SnSi5C6 [P3m1]
functional: MVS
calculated minimum direct band gap: 2.871 eV

Cu2TeBr6 [R-3], uniaxially strained by +2.4% along [1-100], zero transverse strain
functional: HSE06+D3
calculated minimum direct band gap: 2.573 eV
E_strained − E_unstrained: 1.793 meV per atom
tension-positive uniaxial stress: 0.624 GPa

LiN3 [C2/m]
functional: rMGGAC
calculated minimum direct band gap: 4.597 eV

ordered In0.6Al0.4P0.6As0.4 [Imm2]
functional: HSE06
calculated minimum direct band gap: 1.575 eV

RbBiSTe [R3m]
functional: DSH
calculated minimum direct band gap: 2.223 eV

NaLiCdO2 [P3m1], biaxially strained by -3% in the (11-20) plane
functional: AM05
calculated minimum direct band gap: 1.008 eV

AlNH2 [P3m1]
functional: DD-RSH-CAM
calculated minimum direct band gap: 7.736 eV

ordered Cd0.5Mg0.5S [Pmn21], +1.2% axial strain in the [001] direction
functional: HSE06
calculated minimum direct band gap: 3.012 eV

ordered ZnS0.2Se0.8 [I-4m2]
functional: PBEsol
calculated minimum direct band gap: 1.350 eV
observed: ZnS0.2Se0.8 (P63mc): band gap = 2.84 eV (nanostructure, UV-vis absorption edge)

ordered In0.6Al0.4As [R3m], lattice fixed to that of In3Al2P5
functional: PBEsol
calculated minimum direct band gap: 0.736 eV

BiSbSTe2 [Cm], +2% axial strain in the [010] direction
functional: RS-DDH
calculated minimum direct band gap: 0.522 eV

SbInSe3 [R3c]
functional: r2SCAN
calculated minimum direct band gap: 1.151 eV
observed: SbInSe3 (Pnma): band gap = 0.92 eV (optical measurement)

PbSnSSe [R3m]
functional: HSE03
calculated minimum direct band gap: 0.336 eV

CsRbHOCl [P1], under biaxial strain of +1.5% in the (001) plane, other dimensions fixed
functional: GW (G0W0 from HSE06)
calculated minimum direct band gap: 6.072 eV

YAlN2 [P3m1], biaxially strained by -1.5% in the (10-10) plane
functional: MGGAC
calculated minimum direct band gap: 3.208 eV

Pb2HfGeN4 [Cm]
functional: r2SCAN
calculated minimum direct band gap: 2.696 eV